First-principles data

We ran r²SCAN on Pb5STe4 (I4/mmm) (+2.25% shear strain between [001] and [100]) and found that its calculated minimum vertical band gap is 0.695 eV.

We ran PBE0 on CdTe and found that its calculated VBM–CBM gap is 2.31 eV. Experimentally, it has a band gap of 1.45 eV (298 K).

When GeSiO4 (No. 150) (ε_biax = -1% in the (0001) plane) is calculated with r²SCAN, the relative change in the (0001) interplanar spacing is 0.293 %.

When AlSb (ε_[110] = -0.8%, uniaxial) is calculated with GGA-PBEsol, the E_strained − E_unstrained is 0.452 meV/atom and the uniaxial stress (+ tensile, − compressive) is -0.629 GPa.

When cubic TiBaO3 (ε_[001] = +2%, uniaxial) is calculated with rigid-ion Morse (force field), the cell volume per atom is 12.9 Å³ per atom. Experimentally, unstrained TiBaO3 (Pm-3m) has a volume of 12.87 Å³/atom (diffraction).

When Ni5PtFeMn (No. 123) is calculated with GGA-PBEsol, the cell volume per atom is 11.4 Å³ per atom.

We ran PBE+D3(BJ) on SnMo3S8 (No. 25) (ε_biax = -1.2% in the (010) plane) and found that its length of lattice vector a is 3.186 angstrom, its lattice parameter b is 11.97 angstrom, its unit-cell parameter c is 5.725 angstrom, its mass density is 5.042 g cm⁻³, its average nearest-neighbor distance ⟨d_NN⟩ is 2.418 angstrom and its min. Mo–1NN distance is 2.395 angstrom.

When Al3P2As (No. 156) (ε_[0001] = -1.5%, uniaxial) is calculated with GGA-PBEsol, the cell volume per atom is 21.1 Å³ per atom.

When ZrTa2 (Fd-3m) is calculated with PET-OMat-S (machine-learned potential), the formation energy is 0.07 eV per atom.

We ran HSE06@PBE on Ba2NF (No. 164) (biaxially strained by +4.5% in the (0001) plane, cell otherwise fixed) and found that its calculated VBM–CBM gap is 2.16 eV.

When GaCuS2 (No. 156) (ε_biax = -2% in the (0001) plane) is calculated with GGA-PBE, the DOS near E_F (about ±0.2 eV) is 0.090 states/eV per atom.

When ZnAl (Pm-3m) is calculated with r²SCAN (remark: doubtful: the cell is unstable against strain in DFT), the single-crystal elastic constant C11 is 49.92 GPa, the single-crystal elastic constant C12 is 95.86 GPa and the single-crystal elastic constant C44 is 28.74 GPa.

When wurtzite ZnO (P63mc) (-1.5% uniaxial strain along [11-20]) is calculated with PBE+D3 (remark: without LO-TO splitting), the highest optical phonon frequency at Γ is 529 cm⁻¹. In experiments on ZnO (P63mc), the highest zone-centre phonon is 552 cm⁻¹ (the silent B1 mode, at 10 K, by inelastic neutron scattering, on a single crystal).

We ran GGA-PBE on Bi2InTlF8 (No. 8) and found that its min. F–1NN distance is 2.165 angstrom and its longest center-to-vertex distance in the F coordination polyhedron is 2.477 angstrom.

We ran r2SCAN+SOC on CdKSb (No. 129) (uniaxial strain ∥ [110]: +1.5%, transverse dimensions constant) and found that its E_strained − E_unstrained is 1.031 meV/atom and its uniaxial stress (+ tensile, − compressive) is 0.667 GPa.

When Pb2SSe (P4/mmm) (at 2 GPa) is calculated with PBE+SOC (remark: doubtful: the gap is so narrow that the bands may be crossed or inverted), the calculated minimum vertical band gap is 0.050 eV. Measurements on PbS0.5Se0.5 (alloy, Fm-3m) at ambient pressure find a band gap of 0.33 eV (300 K).